Compound; Symmetry; Case; Theory; Remark; Result; expt.
Mg2Zn3STe4; R3m; -; DFT (r2SCAN); without LO-TO splitting; maximum zone-center phonon frequency (no LO-TO splitting) 371 1/cm; -
Al2CuRh; P4/mmm; -; DFT-PBEsol; -; atomic volume 13 Å3/atom; -
Sr2CoAuP2; P-6m2; -; HISS; "doubtful: the run may have ended in a false, metastable or unconverged electronic or spin state; without LO-TO splitting"; maximum zone-center phonon frequency (no LO-TO splitting) 267 1/cm; -
SrH2PbO2BrCl; Cm; -; HSE03; -; "arithmetic mean of the Voigt and Reuss shear moduli 10.94 GPa; E_Hill 28.53 GPa; highest zone-center phonon frequency of the computed cell 3818 1/cm; E_mix (ref. SrH2PbO2Br2 and SrH2PbO2Cl2, both Cm) 3.803 meV per atom; νH 0.303; vL (polycrystal) 2.846 km s⁻¹"; -
In5PAs2Sb2; Imm2; -; hybrid DFT (HSE06); -; calculated electronic band gap 0.3 eV; -
BaSrMg4Ag6; P6/mmm; +3% biaxial strain in the (10-10) plane; DFT-PBEsol; -; atomic volume 23 Å3/atom; -
C54 Al2Ru; -; (100) in-plane biaxial strain of +0.5%; DFT (LDA); doubtful: the gap is so narrow that the bands may be crossed or inverted; calculated electronic band gap 0.0 eV; unstrained Al2Ru (Fddd): band gap 0.3 eV (polycrystal, 95% dense, Arrhenius fit of resistivity above 500 K)
SnHf3O8; I-42m; -; DFT-PBEsol; -; "softest optical mode frequency at q = 0 (negative if unstable) 54.26 1/cm; mean high-frequency relative permittivity 5.153; zero-frequency electronic refractive index (directional average) 2.270; refractive index difference ne − no -0.099"; -
GaRbTe2; I4/mcm; -; PET-OMAD-S (machine-learned potential); -; "arithmetic mean of the Voigt and Reuss shear moduli 13.22 GPa; E_Hill 32.45 GPa; C11 34.32 GPa; C12 11.70 GPa; C13 8.71 GPa; C33 53.57 GPa"; -
CoPt2Ni; P4/mmm; -; HISS; -; magnetic moment 1.1 μB per atom; -
Au3Nb; P63/mmc; keeping the NbPd3 lattice; WC; -; average DOS within approximately ±0.2 eV of the Fermi level 1.088 states/eV per atom; -
A15 AuV3; Pm-3n; -; hybrid DFT (HSE06); without LO-TO splitting; maximum zone-center phonon frequency (no LO-TO splitting) 278 1/cm; -